DFT results

Crystal; Space group; Case; Method; Remark; Result; experimental value
SnSiO4; I41md; -; DFT-PBEsol; -; calculated minimum direct band gap 2.354 eV; -
Mo1 S4 Ti1; P6̄m2, no. 187; -; DFT (LDA); -; heat of formation -1.2 eV/atom; -
W (tungsten); -; +1% (001) biaxial strain; DFT-PBEsol; -; mean atomic volume 16 Å³ per atom; unstrained W (Im-3m): volume = 15.85 Å³/atom (diffraction)
PbZnGeSe4; I-4; on the lattice of PbZnSiSe4; DFT-PBEsol; -; electron effective mass m* 0.68 m_e; -
Ge2 Pb1 Si1; Pmm2, no. 25; under uniaxial strain of +1.6% in the [100] direction; DFT-PBEsol; -; mean atomic volume 26 Å³ per atom; -
N5 V1 W4; I4/m, no. 87; -; DFT-PBEsol; -; "a 6.849 Å; length of lattice vector c 4.228 Å; crystal density 14.34 g/cm³; ⟨dNN⟩ 2.101 Å; shortest center-to-vertex distance in the W coordination polyhedron 2.134 Å; largest W–ligand distance in the first coordination shell 2.314 Å"; -
vacancy-ordered double perovskite rubidium hexachlorotellurate; -; -; GW (G0W0@PBE); -; calculated minimum direct band gap 4.577 eV; -
Cd2SeTe; R3m; +2% biaxial strain in the (0001) plane; LAK; -; calculated minimum direct band gap 0.812 eV; -
Fe4CoPt5; P4/mmm; -2.25% uniaxial strain along [100]; DFT-PBEsol; -; mean atomic volume 13 Å³ per atom; -
NaNbO2; R-3m; -; DFT-PBE; -; "electronic density of states near the Fermi level (within about 0.2 eV) 0.356 states/eV per atom; relative energy E_rel (reference: P3m1 structure) -373.9 meV/atom"; -
Cr1 O3 V1; R32, no. 155; +2% biaxial strain in (0001), no Poisson relaxation; DFT-PBE; -; "largest local magnetic moment (spin contribution) 2.685 μB; energy relative to the unstrained structure 8.717 meV/atom; ⟨σ∥⟩ (tension positive) 7.402 GPa"; -
antiperovskite ZnCNi₃; -; +3% (001) biaxial strain; DFT-PBE; -; mean atomic volume 11 Å³ per atom; -
Ge1 O2 Sn1; P4mm, no. 99; external pressure of 2 GPa; PBEsol+D3; -; calculated minimum direct band gap 1.485 eV; -
Pt3IrAl4; R3; +1% uniaxial strain along [0001]; DFT-PBEsol; -; "electronic density of states near the Fermi level (within about 0.2 eV) 0.462 states/eV per atom; energy relative to the unstrained structure 0.892 meV/atom; σ_uniaxial (tensile > 0) 1.925 GPa"; -
Al2SbBi; P4mm; -; PBE+D3(BJ); -; "crystal density 6.005 g/cm³; ⟨dNN⟩ 2.799 Å; a 4.262 Å; length of lattice vector c 5.857 Å; average Al-site bond length (12 nearest neighbors) 3.364 Å"; -
ZrTa2C3; P-3m1; -; LDA (VWN); -; electronic density of states near the Fermi level (within about 0.4 eV) 0.287 states/eV per atom; -
Al1 Ga2 O6 Sc1; Cm, no. 8; -; DFT-PBEsol; -; mean atomic volume 10 Å³ per atom; -
As2 Ba1 Ni2 O8; R3̄, no. 148; lattice fixed to that of BaNi₂P₂O₈; DFT-PBEsol; -; magnetic moment per atom 0.0 μB/atom; -
SnSe (tin(II) selenide); -; 2D slab, in-plane εxx = εyy = +1.2%; HSE06@PBE; -; calculated energy gap 1.4 eV; -
ScAl3O6; R3; -; DFT (LDA); doubtful; directionally averaged hole effective mass (harmonic mean) 1.020 m_e; -
Mo2 Se8 Sn1 W1; P6̄m2, no. 187; -; PBE+D3(BJ); -; heat of formation -0.4 eV/atom; -
Sn2Sc2Se5; Cm; -; AM05; -; electron effective mass m* 0.76 m_e; -
tetragonal SrC2; I4/mmm; -1.5% uniaxial strain along [110]; HSE06@PBE; -; calculated minimum direct band gap 3.679 eV; -
SiO₂ (silicon dioxide); Fd3̄m, no. 227; under uniaxial strain of -1.2% in the [111] direction; DFT-PBE; -; mean atomic volume 17 Å³ per atom; unstrained SiO2 (Fd-3m): volume = 15.04 Å³/atom (diffraction)
Au9 In1 Sn2; P2, no. 3; +2.4% (001) biaxial strain; DFT-PBEsol; -; calculated energy gap 0.0 eV; -
zinc-blende ZnS; F4̄3m, no. 216; external pressure of 4 GPa; MACE-MPA-0 (machine-learned potential); -; mean atomic volume 19 Å³ per atom; ZnS (F-43m) at ambient pressure: volume = 20.51 Å³/atom (diffraction)
cubic barium tin oxide; -; initialized in the R3m phase; TPSS; -; calculated minimum direct band gap 1.510 eV; smallest direct gap = 3.57 eV (cubic perovskite, single crystal, 300 K, STEM-EELS)
Ga2 Li2 S1 Se3; P3m1, no. 156; -; PBE+D3(BJ); -; "crystal density 4.503 g/cm³; ⟨dNN⟩ 2.444 Å; a 3.717 Å; length of lattice vector c 13.02 Å; average Li-site bond length (4 nearest neighbors) 2.406 Å"; -
Mo1 S2 Se2 Sn1; P3m1, no. 156; -0.75% (0001) biaxial strain; DFT (LDA); -; electronic density of states near the Fermi level (within about 0.4 eV) 0.212 states/eV per atom; -
C54 titanium disilicide; Fddd, no. 70; external pressure of 3 GPa; SevenNet-l3i5 (machine-learned potential); -; mean atomic volume 14 Å³ per atom; TiSi2 (Fddd) at ambient pressure: volume = 14.14 Å³/atom (diffraction)
NaPO₃ (sodium metaphosphate); R3̄c, no. 167; +3% biaxial strain in (0001), no Poisson relaxation; DFT-r2SCAN; doubtful; energy relative to the unstrained structure 6.336 meV/atom; -
TiSi2GeO8; P-1; at 12 GPa; GW (G0W0@PBEsol); -; calculated energy gap 4.0 eV; -